{"formula": "Ba2ZnO3", "sg": "C2/c", "xc": "the study of doping limits (r²SCAN+rVV10, against HSE06's band edges)", "p-type doping limit above the valence-band top [eV]": 0.32}
{"formula": "Cu3Au4Al", "sg": "I4/mmm", "xc": "r2SCAN meta-GGA", "density [g/cm³]": 14.09, "energy above competing phases [meV/atom]": -1, "cohesive energy [eV/atom]": 3.78, "states at Fermi level [per eV per atom]": 0.28}
{"formula": "(111)-oriented Ce3FeC3 surface", "sg": "Cmcm", "xc": "r2SCAN meta-GGA", "work function [eV]": 2.27}
{"formula": "Fe4Ni5", "sg": "P4/mmm", "xc": "r2SCAN meta-GGA", "largest atomic moment [μB]": 3.04, "magnetisation [T]": 1.77, "size of the spin polarisation at Fermi level [%]": 45, "lead of parallel spins over the best other order [meV per magnetic atom]": 105}
{"formula": "Mg3ZnFe4P16O48", "sg": "P2", "xc": "r²SCAN+U", "largest atomic moment [μB]": 3.46, "magnetisation [T]": 0.00, "lead of parallel spins over the best other order [meV per magnetic atom]": -2}
{"formula": "Y4GaGe3", "sg": "Pmm2", "xc": "r2SCAN meta-GGA", "mean energy of a set of vacancies [eV]": 1.89}
{"formula": "TaV3C2", "sg": "Imma", "xc": "r2SCAN meta-GGA", "density [g/cm³]": 8.39, "energy above competing phases [meV/atom]": 106, "cohesive energy [eV/atom]": 6.70, "states at Fermi level [per eV per atom]": 0.65}
{"formula": "B3 BeSe", "xc": "r²SCAN+rVV10", "magnetic moment [μB/atom]": 0.00}
{"formula": "Sr2Bi2O5", "sg": "Pnma", "xc": "G0W0 from r²SCAN (with r²SCAN's spin-orbit coupling added)", "calculated least direct gap by G0W0 with spin-orbit coupling [eV]": 3.98, "calculated excess of the least direct gap over the band gap by G0W0 with spin-orbit coupling [eV]": 0.05}
{"formula": "Al2Te3", "sg": "Cc", "xc": "HSE06 hybrid DFT", "calculated least direct gap [eV]": 2.25, "calculated band gap with spin-orbit coupling [eV]": 1.99, "lab value": "Al2Te3 (hexagonal, P63mc): band gap = 2.2 eV; Al2Te3 (phase not stated): band gap = 2.5 eV"}
{"formula": "Ni7RhSi16", "sg": "Fm-3m", "xc": "r2SCAN meta-GGA", "magnetic moment [μB/atom]": 0.00}
{"formula": "Mn2GaC MAX phase", "sg": "P63/mmc", "xc": "r²SCAN+rVV10", "largest atomic moment [μB]": 2.36, "magnetisation [T]": 0.00, "size of the spin polarisation at Fermi level [%]": 0.00, "lead of parallel spins over the best other order [meV per magnetic atom]": -21, "lab value": "Mn2GaC (P63/mmc): ordered moment = 1.51 μB (film, 150 nm, for Mn, 300 K, neutron diffraction)"}
{"formula": "Mg2Sn2As3P", "sg": "C2", "case": "interstitial Ag", "xc": "r²SCAN+rVV10", "remark": "may include the filling of a band", "binding energy of one added Ag atom [eV]": -1.88}
{"formula": "Ag2HgSnSe4", "sg": "Pmn21", "xc": "GGA-PBEsol", "density [g/cm³]": 6.47, "energy above competing phases [meV/atom]": 14, "states at Fermi level [per eV per atom]": 0.01, "lab value": "density = 6.523 g/cm³ (orthorhombic, calculated from X-ray cell)"}
{"formula": "NaCaMgAlSi4O12", "sg": "C2", "xc": "r²SCAN+rVV10", "formation energy [eV/atom]": -3.15}
{"formula": "Sc16In15SbS48", "sg": "P1", "xc": "HSE06+D3", "volume [Å³/atom]": 22.3}
{"formula": "Ag2CuAsO4", "sg": "P1", "xc": "HSE06 hybrid DFT", "calculated least direct gap [eV]": 1.67, "calculated band gap with spin-orbit coupling [eV]": 1.05}
{"formula": "Zn2WO4", "sg": "C2/c", "xc": "r²SCAN+U", "shear modulus [GPa]": 45, "Young's modulus [GPa]": 117}
{"formula": "Nb5C4", "sg": "I4/m", "xc": "r2SCAN meta-GGA", "density [g/cm³]": 7.66, "cohesive energy [eV/atom]": 7.62, "states at Fermi level [per eV per atom]": 0.365}
{"formula": "Sc5MgAl3", "sg": "P63/mcm", "xc": "r2SCAN meta-GGA", "remark": "the magnetic order is undecided", "magnetic moment [μB/atom]": 0.14}
{"formula": "Mg7Mn(O2)8", "sg": "R-3", "xc": "r2SCAN meta-GGA", "volume [Å³/atom]": 9.6}
{"formula": "(11-22)-oriented Zr5Sn3C surface", "sg": "P6_3/mcm", "xc": "r²SCAN+rVV10", "work function [eV]": 3.79}
{"formula": "Na2Mo3Te3O16", "sg": "C2", "xc": "r²SCAN+rVV10", "density [g/cm³]": 4.94, "energy above competing phases [meV/atom]": 4, "cohesive energy [eV/atom]": 4.84}
{"formula": "Pb2Ta2O7", "sg": "Cmc2_1", "xc": "HSE06 hybrid DFT", "magnetic moment [μB/atom]": 0.00}